{"compound": "Hf2ZrS6", "space_group": "C2/m, No. 12", "method": "PBE+D3(BJ)", "V/N [Å³/atom]": 22}
{"compound": "Sn", "space_group": "I4/mmm", "method": "MACE-MPA-0 (machine-learned potential)", "V/N [Å³/atom]": 38, "measured": "Sn (I41/amd): volume = 27.05 Å³/atom (diffraction)"}
{"compound": "rock salt TiN", "method": "DFT (LDA)", "V/N [Å³/atom]": 9, "measured": "volume = 9.51 Å³/atom (diffraction)"}
{"compound": "CoNi3Ge2Si2", "space_group": "Pm", "method": "DFT-PBE", "V/N [Å³/atom]": 13}
{"compound": "R-Nb2O5", "space_group": "C2/m", "method": "DFT-PBEsol", "V/N [Å³/atom]": 14, "measured": "volume = 14.64 Å³/atom (diffraction)"}
{"compound": "Ge-I", "method": "DFT (r2SCAN)", "V/N [Å³/atom]": 23, "measured": "volume = 22.63 Å³/atom (298 K, diffraction)"}
{"compound": "ordered Hf0.75Ti0.25O2", "space_group": "Immm, No. 71", "method": "DFT-PBE", "V/N [Å³/atom]": 12}
{"compound": "SrSnO3", "space_group": "Imma", "method": "DFT-PBEsol", "V/N [Å³/atom]": 13, "measured": "SrSnO3 (Pnma): volume = 13.07 Å³/atom (diffraction)"}
{"compound": "In2AlSb3", "space_group": "P3m1", "method": "DFT-PBEsol", "V/N [Å³/atom]": 33}
{"compound": "Au2S3", "space_group": "Fdd2", "method": "MACE-MPA-0 (machine-learned potential)", "V/N [Å³/atom]": 22}
{"compound": "tetradymite-type Bi2Se2Te", "method": "PBE+D3(BJ)", "V/N [Å³/atom]": 30, "measured": "volume = 29.43 Å³/atom (diffraction)"}
{"compound": "Ni3Ga", "space_group": "Pm-3m, No. 221", "method": "MACE-MPA-0 (machine-learned potential)", "V/N [Å³/atom]": 11}
{"compound": "BaTiTe3", "space_group": "P63/mmc, No. 194", "method": "DFT-PBE", "V/N [Å³/atom]": 32}
{"compound": "Zn3InSe3S", "space_group": "P4/mmm, No. 123", "method": "DFT-PBEsol", "V/N [Å³/atom]": 19}
{"compound": "ordered GeS0.25Te0.5Se0.25", "space_group": "Pm, No. 6", "method": "rVV10", "V/N [Å³/atom]": 27}
{"compound": "vacancy-ordered double perovskite Cs2TeBr6", "space_group": "Fm-3m, No. 225", "method": "DFT-PBE", "V/N [Å³/atom]": 40, "measured": "volume = 35.71 Å³/atom (diffraction)"}
{"compound": "zinc-blende GaN", "space_group": "F-43m", "method": "PET-MAD-S 1.6 (machine-learned potential)", "V/N [Å³/atom]": 11, "measured": "GaN (P63mc): volume = 11.52 Å³/atom (diffraction)"}
{"compound": "halite (NaCl)", "method": "MACE-MPA-0 (machine-learned potential)", "V/N [Å³/atom]": 23, "measured": "volume = 22.43 Å³/atom (298 K, diffraction)"}
{"compound": "SnSiO4", "space_group": "C2", "method": "SevenNet-l3i5+D3(BJ) (machine-learned potential)", "V/N [Å³/atom]": 17}
{"compound": "ordered Ge1.5SnSi0.5N4", "space_group": "Pm, No. 6", "method": "MACE-MPA-0 (machine-learned potential)", "V/N [Å³/atom]": 14}
{"compound": "ZrTiLi2", "space_group": "Imma", "method": "DFT-PBEsol", "V/N [Å³/atom]": 20}
{"compound": "chalcopyrite CuGaSe2", "method": "CHGNet 0.3.0 (machine-learned potential)", "V/N [Å³/atom]": 23, "measured": "volume = 21.76 Å³/atom (293 K, diffraction)"}
{"compound": "ordered InP0.25As0.25Sb0.5", "space_group": "Pm, No. 6", "method": "PBE+D3", "V/N [Å³/atom]": 32}
{"compound": "NbWS3Se", "space_group": "C2/m", "method": "PBE+D3(BJ)", "V/N [Å³/atom]": 19}